Hf₂O₆Ti in I4/mmm by PBE → theoretical band gap 1.49 eV
rock-salt HfN in Fm3̄m by RPBE → density of states within about 0.2 eV of the Fermi level 0.313 states/eV per atom, mean Fermi velocity 10.65 10⁵ m/s, shear modulus (Hill average) 149.6 GPa, Young's modulus (Hill average) 375.9 GPa, elastic constant C11 551.1 GPa, elastic constant C12 110.7 GPa [experiment: shear modulus = 141 GPa (isotropic average), Young's modulus = 411 GPa (rock salt), C11 = 679 GPa (295 K, neutron scattering), C12 = 119 GPa (295 K, neutron scattering)]
In₄SSe₃ in Cm by PET-MAD-S 1.6+D3(BJ) (machine-learned potential) → volume 28.5 Å³ per atom
O₃SiZn in Cm by PBEsol → shortest distance from Zn to another atom 1.825 Å
O₆PbSc₂Zr in P2₁/c by PBEsol → volume 13.6 Å³ per atom
Si₄WZr in F222 by PET-OMat-S (machine-learned potential) (remark: without LO-TO splitting) → highest zone-center phonon frequency 430 cm⁻¹
HfNiSi in F4̄3m, biaxial ε∥ = -1.5%, (001) plane by PBE0 → theoretical smallest direct gap 2.151 eV
Co₆MoW in P6̄m2 by PBE → formation energy -0.08 eV per atom